Calculated properties

Within r2SCAN, Ca2PtO4 (Pbam, orthorhombic) is found to have an energy of formation of -2.2 eV per atom. Within r2SCAN, MgZr3Ir2NiAl2 (Amm2) is found to have an energy of formation of -0.8 eV per atom. Within r2SCAN+rVV10, Hf3Mn2Pd (P4/mmm, tetragonal) (remark: doubtful: it includes the strain energy of another functional's geometry) is found to have an energy of formation of -0.3 eV per atom. Within MACE-MPA-0 (machine-learned potential), Cu3AgCd2Ge2S2Te6 (P1, triclinic) is found to have an energy of formation of -0.2 eV per atom. Within AM05, C40 VSi2 (P6222) (remark: doubtful: it includes the strain energy of another functional's geometry) is found to have an energy of formation of -0.6 eV per atom. In the lab, it shows a formation enthalpy of -112.4 kJ/mol (powder, high-temperature calorimetry). CaAu5GaGe (Imm2, orthorhombic) was studied in LDA (remark: doubtful: it includes the strain energy of another functional's geometry), where its energy of formation equals -0.3 eV per atom. Ba4Al3InSn4H4 (P3m1) was studied in PBEsol, where its energy of formation equals -0.5 eV per atom. Within PBEsol+D3(BJ), ordered Mg0.75Zn0.25Se0.625S0.125Te0.25 (Fmm2, orthorhombic) (remark: doubtful: it includes the strain energy of another functional's geometry) is found to have an energy of formation of -0.9 eV per atom.